MnFe$_2$Ni$_3$ (space group P4/nmm, No. 129) | r2SCAN (remark: doubtful: it relaxed to a cell whose proportions differ from the given one's by over 8%) | volume 11.6 Å³ per atom
Al2BNAs2 (space group Cm) | r2SCAN | volume 15.2 Å³ per atom
TiHf$_8$ (space group P6/mmm, No. 191) | PET-OMAD-S (machine-learned potential) | volume 21.0 Å³ per atom
Li$_2$SiSe$_2$S (space group Cmc2$_1$, No. 36) | r2SCAN | volume 21.9 Å³ per atom
La$_3$CoBi (space group R$\bar{3}$m, No. 166) | r2SCAN | volume 30.1 Å³ per atom
Mo$_2$WPt$_6$Cu$_3$ (space group Cmmm, No. 65) | MACE-MPA-0 (machine-learned potential) | volume 14.9 Å³ per atom
RbNaPb2As2 (space group Cm) | r2SCAN | volume 32.0 Å³ per atom
ordered Hf$_{0.5}$Zr$_{0.5}$Au (space group P4mm, No. 99) | r2SCAN+SOC | volume 19.5 Å³ per atom
CsH$_2$PO$_4$ (space group Fdd2, No. 43) | SevenNet-l3i5 (machine-learned potential) | volume 15.4 Å³ per atom [measured: CsH2PO4 (P21/m): volume 14.67 Å³/atom (diffraction)]
Sc$_4$Ag$_2$InAl (space group R$\bar{3}$m, No. 166) | PET-OMat-S (machine-learned potential) | volume 20.9 Å³ per atom
SrSn$_5$ (space group Immm, No. 71) | PET-MAD-S 1.6 (machine-learned potential) | volume 29.5 Å³ per atom
HfTi2Te6 (space group P-31m) | r2SCAN+D3(BJ) | volume 28.2 Å³ per atom